Simulation summary

- TiVMo2O6 (space group R3), -2% uniaxial strain along [0001]: DFT-r2SCAN (remark: doubtful) net spin moment 0.4 Bohr magnetons per atom
- Pt2CoPdNi4Si4 (space group Amm2), -0.5% biaxial strain in the (001) plane: DFT-HSE06 calculated VBM–CBM gap 0.0 eV
- rhombohedral ordered Mg0.5Hg0.5MnTe2 (space group No. 160): DFT-PBEsol (remark: not the ground state) highest spin magnetic moment among all atomic sites 4.433 μB
- trigonal PbGeSO6 (space group No. 149): DFT-r2SCAN electron effective mass m* 0.40 m0
- TeSeO4 (space group Ima2), -4.5% biaxial strain in the (100) plane: rSCAN calculated VBM–CBM gap 3.0 eV
- trigonal C6H16ClN (space group No. 159), pressure: 1 GPa: GLLB-SC calculated minimum direct band gap 10.34 eV
- triclinic C16H11ClO (space group No. 1), +0.5% equibiaxial strain in (001): HSE06+D3(BJ) (remark: doubtful) electron effective mass m* 5.48 m0
- tetragonal WSnS4 (space group No. 115): DFT-PBEsol average volume per atom 20 Å3/atom
- orthorhombic ordered WSTe0.5Se0.5 (space group No. 44): PET-MAD-S 1.6 (machine-learned potential) formation energy -0.6 eV/atom
- orthorhombic ZnAg2BaSi (space group No. 44): rev-vdW-DF2 calculated VBM–CBM gap 0.0 eV
- orthorhombic ordered Sc0.6In0.4N (space group No. 71), -1.5% equibiaxial strain in (100): DFT-PBEsol average volume per atom 11 Å3/atom
- Cd4SeTeS2 (space group Amm2), -0.8% biaxial strain in the (100) plane: DFT-r2SCAN strain energy Es 1.075 meV per atom, ⟨σ∥⟩ (tension positive) -0.630 GPa
- tetragonal diiron boride (Fe2B) (space group No. 140), +1.2% equibiaxial strain in (001): DFT-PBEsol unit-cell edge length a 5.047 Å, unit cell dimension c 4.128 Å, theoretical density 7.736 g cm⁻³, average nearest-neighbor distance ⟨dNN⟩ 2.121 Å, minimum distance from B to its nearest neighbors 2.064 Å, longest B bond length in the first coordination shell 2.149 Å; vs observed: unstrained Fe2B (CuAl2 type, I4/mcm): a = 5.109, c = 4.248 Å; unstrained Fe2B (I4/mcm): density = 7.43 g/cm³
- monoclinic Fe2MoMnAs4 (space group No. 6): DFT-PBEsol average volume per atom 14 Å3/atom
- cubic Laves phase Mo2Hf: rVV10+SOC average volume per atom 18 Å3/atom; vs observed: volume = 17.90 Å³/atom (diffraction)
- double perovskite barium calcium tungstate (space group No. 225): MACE-MPA-0 (machine-learned potential) bulk modulus B 108 GPa
- chalcopyrite silver aluminum sulfide, -1% equibiaxial strain in (100): AM05 strain energy Es 0.950 meV per atom, ⟨σ∥⟩ (tension positive) -0.698 GPa
- Fe4Pd4Ni5 (space group I4/m): DFT-PBEsol average volume per atom 12 Å3/atom
- rhombohedral AlGa3BSb5 (space group No. 160): BLYP density of states N(E) averaged over approximately EF ± 0.2 eV 0.035 states/eV per atom
- rhombohedral cadmium cyanamide (CdCN2) (space group No. 166): DFT-HSE06 (remark: doubtful) electron effective mass m* 0.70 m0
- 1T-tin diselenide, +1.5% biaxial (10-10) strain at constant perpendicular cell length: r2SCAN+rVV10 reciprocal of the direction-averaged inverse hole effective mass 1.127 m0, strain energy Es 2.655 meV per atom, ⟨σ∥⟩ (tension positive) 1.125 GPa
- monoclinic ordered BiScSe2Te0.25S0.75 (space group No. 6): rev-vdW-DF2 formation energy -1.0 eV/atom
- Pd4InSn2Sb (space group I4/mmm): r2SCAN+rVV10 (remark: doubtful) density of states N(E) averaged over approximately EF ± 0.2 eV 0.544 states/eV per atom
- MgBeZn4S6 (space group Cm), +2% uniaxial strain along [100], other dimensions held: DFT-HSE06 calculated minimum direct band gap 3.743 eV, reciprocal of the direction-averaged inverse hole effective mass 0.611 m0, strain energy Es 2.621 meV per atom, uniaxial stress (tension positive) 2.375 GPa
- hexagonal Ir6VTi (space group No. 187), pressure: 20 GPa: DFT-r2SCAN unit-cell edge length a 5.348 Å, unit cell dimension c 4.299 Å, theoretical density 19.53 g cm⁻³, average nearest-neighbor distance ⟨dNN⟩ 2.644 Å, minimum distance from V to its nearest neighbors 2.640 Å, longest V bond length in the first coordination shell 2.674 Å
- Pb5Sn2Se2Te5 (space group R3m), at 1 GPa: DFT-r2SCAN average volume per atom 32 Å3/atom
- BaBi2In2O7 (space group R32): SCAN+rVV10 calculated minimum direct band gap 3.322 eV
- orthorhombic B4P3Sb (space group No. 38): DFT (LDA) calculated minimum direct band gap 0.596 eV
- La2Al2Pb3Ge (space group P3m1), +1.6% uniaxial strain along [11-20]: DFT (LDA) density of states N(E) averaged over approximately EF ± 0.2 eV 0.551 states/eV per atom
- BaSrLaRuO6 (space group F-43m): DFT (LDA) (remark: not the ground state) net spin moment 0.3 Bohr magnetons per atom
- C6H6IP (space group P21/m), -0.8% uniaxial strain along [010]: HSE06+D3 average volume per atom 14 Å3/atom
- hexagonal SnSSe (space group No. 186), +1% equibiaxial strain in (0001): GW (G0W0 from PBE) calculated minimum direct band gap 1.659 eV